First-principles data

Q: What does r²SCAN give for K2Ca2BiAs in P4mm (+0.75% biaxial strain parallel to (001))?
A: The minimum optical phonon frequency ω_min at the Γ point (imaginary modes negative) is 42.29 cm-1, the average electronic part of the relative permittivity is 5.747 and the directionally averaged long-wavelength refractive index is 2.397.

Q: What does GGA-PBEsol give for Ta3MoGe2C2 in P3m1?
A: The room-temperature resistivity is 24.8 μΩ·cm.

Task: estimate the HSE result for NaCuSe in P63/mmc.
Answer: calculated direct band gap 1.138 eV

Task: estimate the PET-OMAD-S (machine-learned potential) result for LaBiO2I2 in P4mm.
Answer: C44 1.37 GPa, Poisson's ratio from the Hill-averaged bulk and shear moduli 0.259, longitudinal acoustic velocity (polycrystalline average) 2.506 km s⁻¹, shear sound speed (polycrystalline) 1.428 km s⁻¹ and Debye temperature from elastic constants 160.4 K

Task: estimate the GGA-PBEsol result for ordered InAs0.875Sb0.125 in P-4m2.
Answer: G_Hill 24.90 GPa, Young's modulus E in the Hill approximation 64.69 GPa, C11 91.71 GPa, C12 26.67 GPa, C13 42.82 GPa and C33 75.01 GPa

Task: estimate the HSE result for Pt3Ag2Cu in P-3m1.
Answer: minimum optical phonon frequency ω_min at the Γ point (imaginary modes negative) 33.41 cm-1

Task: estimate the r2SCAN+rVV10 result for Hf4Ir4Bi3Sb in P-43m.
Answer: E_mix (ref. HfIrSb and HfIrBi, both F-43m) 2.271 meV per atom

Task: estimate the r²SCAN result for ScCuSe2 in P-42_1m.
Answer: minimum optical phonon frequency ω_min at the Γ point (imaginary modes negative) 74.11 cm-1

Q: What does HSE give for scandium aluminate in P2_1/m?
A: The calculated direct band gap is 6.904 eV.

Q: What does GGA-PBEsol give for RbLiGa2S4 in I-4?
A: The average volume per atom is 23.2 Å3/atom.

Task: estimate the r2SCAN+rVV10 result for hexagonal cobalt monosulfide.
Answer: average volume per atom 12.2 Å3/atom
Experimentally, it has a volume of 12.66 Å³/atom (diffraction).

Task: estimate the r²SCAN result for PdC2 in Pa-3.
Answer: density 7.030 g/cm3, mean nearest-neighbour (NN) spacing 1.610 Å, cell length a 4.977 Å and mean distance between the C site and its first-shell neighbors 1.328 Å